DFT results

Task: estimate the r²SCAN result for Ba2YbTaO6 (R-3).
Answer: volume 14.8 Å³/atom
In the lab, Ba2YbTaO6 (Fm-3m) shows a volume of 14.77 Å³/atom (diffraction).

Task: estimate the r²SCAN result for Fe5O8 (C2/m).
Answer: volume 10.4 Å³/atom

Q: What does r²SCAN give for Ba5Sr (P4/mmm)?
A: The volume is 65.8 Å³/atom.

Q: What does r2SCAN+rVV10 give for Np(HPO3)2 (P-3m1)?
A: The volume is 13.5 Å³/atom.

Q: What does r²SCAN give for Ba4Sr3Ag (P4/mmm)?
A: The volume is 54.3 Å³/atom.

Task: estimate the r2SCAN+rVV10 result for ZrCl3 (P63/mcm).
Answer: volume 26.2 Å³/atom
Measurements on ZrCl3 (C2/m) find a volume of 40.84 Å³/atom (diffraction).

Q: What does r2SCAN+rVV10 give for GeNbSe4 (P21)?
A: The volume is 23.3 Å³/atom.

Task: estimate the PBE0 result for hcp Ho (P63/mmc).
Answer: volume 32.4 Å³/atom
When it is measured, the volume is 31.12 Å³/atom (diffraction).

Task: estimate the r2SCAN+rVV10 result for RbUS2 (R-3m).
Answer: volume 28.2 Å³/atom

Q: What does revTPSS give for skutterudite LaOs4Sb12?
A: The volume is 23.7 Å³/atom.

Task: estimate the r²SCAN result for Ba5Sr2 (C2/m).
Answer: volume 62.9 Å³/atom

Q: What does r²SCAN give for Li2ZnNpF8 (Cmmm)?
A: The volume is 12.3 Å³/atom.